L21 Co2FeSi by GGA-PBE -> density of states within about 0.2 eV of the Fermi energy 0.869 states/eV per atom, average Fermi velocity 2.739 10⁵ m/s, DOS spin polarization near E_F -57.90 %, max. atomic spin moment m_s 2.651 μB [expt.: ordered moment = 2.6 μB (L2_1 full Heusler, for Fe, 300 K, XMCD at L2)]
HfAlB4 in Pmmm, #47 by LDA -> density of states within about 0.2 eV of the Fermi energy 0.136 states/eV per atom
In2Ga2SeTe3 in Pmm2, at 4.5 GPa by PBE+D3 -> density of states within about 0.2 eV of the Fermi energy 0.376 states/eV per atom
rock-salt cadmium monoxide, external pressure of 8 GPa by GGA-PBE -> density of states within about 0.2 eV of the Fermi energy 0.036 states/eV per atom
ZrNbSiGe in Pmm2, at 3 GPa by LDA -> density of states within about 0.2 eV of the Fermi energy 0.477 states/eV per atom
ordered Hf0.6Zr0.4C in R-3m, #166, under +5.4% shear between [0001] and [1-100] by GGA-PBEsol -> density of states within about 0.2 eV of the Fermi energy 0.141 states/eV per atom, E_strained − E_unstrained 22.56 meV per atom, shear stress σ_s 10.97 GPa
Ag in C2/m, +2.4% biaxial strain in the (001) plane, other dimensions held by MS2 -> density of states within about 0.2 eV of the Fermi energy 0.282 states/eV per atom, average Fermi velocity 13.76 10⁵ m/s
Ta2CuAl5 in P4/mmm, #123 by GGA-PBEsol -> density of states within about 0.2 eV of the Fermi energy 0.516 states/eV per atom
L11 NiCu, under biaxial strain of +2% in the (0001) plane by WC (remark: doubtful) -> density of states within about 0.2 eV of the Fermi energy 0.904 states/eV per atom
WPt in P4/mmm, #123 by LAK -> density of states within about 0.2 eV of the Fermi energy 0.729 states/eV per atom, average Fermi velocity 4.801 10⁵ m/s
SnCdTe2 in C2/m, on the lattice of SnGeTe2 by GGA-PBEsol -> density of states within about 0.2 eV of the Fermi energy 0.280 states/eV per atom, average Fermi velocity 6.687 10⁵ m/s
AgIn in P-6m2, #187, ε_[11-20] = +2.25%, uniaxial by RPBE -> density of states within about 0.2 eV of the Fermi energy 0.319 states/eV per atom, average Fermi velocity 11.07 10⁵ m/s, E_strained − E_unstrained 1.163 meV per atom, axial stress under uniaxial loading (tensile positive) 0.575 GPa
Au2InSnSb2 in R3m, #160, ε_[0001] = -0.75%, uniaxial by GGA-PBE -> density of states within about 0.2 eV of the Fermi energy 0.427 states/eV per atom, E_strained − E_unstrained -0.015 meV per atom, axial stress under uniaxial loading (tensile positive) -0.083 GPa
Ti2S3Se in P3m1, -1.6% biaxial strain in the (0001) plane by PBE+D3(BJ) -> density of states within about 0.2 eV of the Fermi energy 0.272 states/eV per atom, E_strained − E_unstrained 5.059 meV per atom, mean in-plane normal stress in the tension-positive convention -2.544 GPa
GaAl2 in P-3m1, #164, under +4.5% shear between [1-100] and [0001] by LDA -> density of states within about 0.2 eV of the Fermi energy 0.386 states/eV per atom
Fe2Co3Ag3 in P4mm, +1.5% uniaxial strain along [001], other dimensions held by r2SCAN+rVV10 -> density of states within about 0.2 eV of the Fermi energy 0.633 states/eV per atom, max. atomic spin moment m_s 3.139 μB
Ni4AlSi in P-6m2 by r2SCAN+rVV10 -> density of states within about 0.2 eV of the Fermi energy 0.532 states/eV per atom
zinc-blende NbN in F-43m by revTPSS -> density of states within about 0.2 eV of the Fermi energy 0.708 states/eV per atom, average Fermi velocity 3.595 10⁵ m/s, energy difference ΔE vs. the rock salt (B1) structure 366.0 meV per atom
half-Heusler MgAuSn in F-43m, #216 by SCAN -> density of states within about 0.2 eV of the Fermi energy 0.326 states/eV per atom, average Fermi velocity 10.50 10⁵ m/s
Zr2Ti2CN3 in R-3m, #166, under biaxial strain of -0.75% in the (0001) plane by TPSS -> density of states within about 0.2 eV of the Fermi energy 0.329 states/eV per atom
LaMnAu2 in P4/mmm, #123, under biaxial strain of +1% in the (001) plane by GGA-PBEsol -> density of states within about 0.2 eV of the Fermi energy 0.681 states/eV per atom, average Fermi velocity 4.270 10⁵ m/s, DOS spin polarization near E_F -29.00 %, max. atomic spin moment m_s 3.934 μB, E_strained − E_unstrained 1.396 meV per atom, mean in-plane normal stress in the tension-positive convention 0.974 GPa
ordered Hf0.5Zr0.5C in R-3m, #166, under +4.5% shear between [1-100] and [0001] by GGA-PBEsol -> density of states within about 0.2 eV of the Fermi energy 0.144 states/eV per atom, E_strained − E_unstrained 15.67 meV per atom, shear stress σ_s 9.006 GPa
Ti3Mn3Sn2 in P-6m2, #187 by GGA-PBE (remark: doubtful) -> density of states within about 0.2 eV of the Fermi energy 1.196 states/eV per atom, DOS spin polarization near E_F -24.96 %, max. atomic spin moment m_s 2.731 μB
CoPt2NiSi4 in Pm, #6 by r²SCAN -> density of states within about 0.2 eV of the Fermi energy 0.248 states/eV per atom